DFT results

Compound	Symmetry	System	experiment	Theory	Formation energy [eV per atom]
HfInB	C2/m	no spin	-	DFT-r2SCAN	-0.6
Cs$_{2}$PdS	No. 194	-	-	DFT-r2SCAN	-0.7
cubic ZnTe	-	-	formation enthalpy = -119.2 kJ/mol (experimental value from handbooks)	HSE06+D3	-0.5
Ac6PtI10	P-1	-	-	r2SCAN+rVV10	-1.6
Na$_{2}$TeO$_{3}$	No. 14	-	formation enthalpy = -1003 kJ/mol	r2SCAN+rVV10	-1.7
AgCuBeSiTe$_{4}$	No. 82	-	-	DFT-HSE06	-0.3
TaNbAu2	P4mm	-	-	DFT-r2SCAN	-0.1
Ca$_{2}$Au$_{3}$Sb	No. 25	-	-	DFT-r2SCAN	-0.8